MoSSe (Cm, No. 8), +0.75% biaxial strain parallel to (100)
functional: HISS+SOC
calculated smallest direct gap: 1.759 eV

KO₃Ta (R-3, No. 148)
functional: TASK
calculated smallest direct gap: 5.739 eV
measured: KO3Ta (Pm-3m): smallest direct gap = 4.35 eV (single crystal, spectroscopic ellipsometry)

AsGa₃N₃Sb (Cm, No. 8)
functional: HSE06 hybrid DFT
calculated smallest direct gap: 0.798 eV

N₂SiSr (Cmce, No. 64), fixed BaSiN₂ cell
functional: MS-PBEl
calculated smallest direct gap: 2.636 eV
measured: unstrained N2SiSr (P21/c): optical gap = 4.2 eV (roughly, at an unstated temperature)

wurtzite OZn
functional: r²SCAN+D4
calculated smallest direct gap: 1.251 eV
measured: band gap = 3.4 eV (298 K)

AlBaLiSb₂ (I-4m2, No. 119)
functional: HSE06 hybrid DFT
calculated smallest direct gap: 0.951 eV

MgO₂Zn (P-4m2, No. 115)
functional: PBEsol0+SOC
calculated smallest direct gap: 4.305 eV
measured: MgO2Zn (alloy, P63mc): band gap = 4.5 eV (film)

BeCd₂S₄Zn (R3m, No. 160)
functional: r²SCAN+D3(BJ)
calculated smallest direct gap: 2.024 eV